Nb2 O8 Ta1 V1 in P2/m, ε_biax = -0.5% in the (100) plane by GGA-PBEsol -> volume 11 Å³/atom
Mg1 O2 Sn1 in P4mm by r2SCAN+D3(BJ) -> volume 17 Å³/atom
EuMn2Zn10 in Cmcm by PBE+U -> volume 16 Å³/atom
sphalerite-type cadmium telluride, ε_[111] = -2.4%, uniaxial by r2SCAN meta-GGA -> volume 35 Å³/atom [measured: unstrained CdTe (F-43m): volume = 34.01 Å³/atom (diffraction)]
rock-salt zinc oxide, ε_biax = +1% in the (111) plane by GGA-PBE -> volume 10 Å³/atom [measured: unstrained ZnO (P63mc): volume = 11.80 Å³/atom (diffraction)]
gamma′-tetracobalt nitride, FM ordering by GGA-PBEsol -> volume 10 Å³/atom
MgZnW2O8 in P2, -1.2% uniaxial strain along [001] by PET-OMAD-S+D3(BJ) (machine-learned potential) -> volume 11 Å³/atom
Hg1 Li1 Si12 in P6/mmm by GFN1-xTB (tight binding) -> volume 32 Å³/atom
Ga1 N5 Sr6 in P63/mcm, ε_biax = +1% in the (0001) plane by SevenNet-l3i5+D3(BJ) (machine-learned potential) -> volume 21 Å³/atom [measured: unstrained Ga1 N5 Sr6 (P63/mcm): volume = 20.85 Å³/atom (173 K, diffraction)]
S2 Se3 Sn4 Te3 in P3m1 by PBE+D3(BJ) -> volume 26 Å³/atom
C5 Hf2 W1 Zr2 in R-3m by PET-OMAD-S (machine-learned potential) -> volume 12 Å³/atom
Ba1 O9 Sr2 Zr3 in P4/mmm by AM05 -> volume 14 Å³/atom
Ga1 In1 Se2 in P-6m2 by PBE+D3(BJ) -> volume 27 Å³/atom
HfZrTi2O8 in Pmm2 by GGA-PBEsol -> volume 13 Å³/atom
Nb1 Rb3 Se4 in I-42m by GGA-PBE -> volume 47 Å³/atom
Co4 Hf1 Si4 Zr1 in C2/m by GGA-PBEsol -> volume 13 Å³/atom
Hf1 N3 Ti1 V1 in P3m1, ε_biax = +1.6% in the (10-10) plane by AM05 -> volume 10 Å³/atom
Co1 Ru1 in C2/m, ε_[010] = +2.25%, uniaxial by MACE-MPA-0 (machine-learned potential) -> volume 12 Å³/atom
ZrTiO4 in P2/c by PET-OMat-S (machine-learned potential) -> volume 13 Å³/atom
vanadium monoboride in Fm-3m by PET-OMat-S (machine-learned potential) -> volume 10 Å³/atom [measured: VB (Cmcm): volume = 9.43 Å³/atom (diffraction)]
Er1 Zn5 in P6/mmm, ε_[0001] = -0.5%, uniaxial by MACE-MPA-0 (machine-learned potential) -> volume 17 Å³/atom [measured: unstrained Er1 Zn5 (P6/mmm): volume = 17.54 Å³/atom (diffraction)]
Ge2 O8 Si1 Sn1 in P-1, ε_biax = -1% in the (001) plane by CHGNet 0.3.0 (machine-learned potential) -> volume 10 Å³/atom
Si4 Ti1 V1 in F222, ε_biax = -2% in the (100) plane by PET-OMAD-S (machine-learned potential) -> volume 13 Å³/atom
I6 K4 Pb1 in Pbam, ε_[001] = +1%, uniaxial by GGA-PBEsol -> volume 41 Å³/atom
W2Mo in Cmme by DFT-LDA -> volume 15 Å³/atom
C1 In2 N1 in R-3m by rSCAN -> volume 13 Å³/atom
M'-yttrium tantalate in P2/c by SevenNet-0 (machine-learned potential) -> volume 13 Å³/atom [measured: volume = 12.25 Å³/atom (diffraction)]
BiCl in C2/m by r2SCAN+D3(BJ) -> volume 31 Å³/atom
Mg4 Se1 Te3 in P3m1, ε_biax = -0.5% in the (0001) plane by PW91 -> volume 33 Å³/atom
monoclinic Li2ZrO3 in C2/c, +0.5% biaxial strain in the (001) plane by MACE-MPA-0 (machine-learned potential) -> volume 11 Å³/atom
Si2 Ta1 Zr1 in Pmmm by GGA-PBE -> volume 17 Å³/atom
Co1 Ni3 O4 in Cmmm, ε_[001] = +1%, uniaxial by GGA-PBE -> volume 10 Å³/atom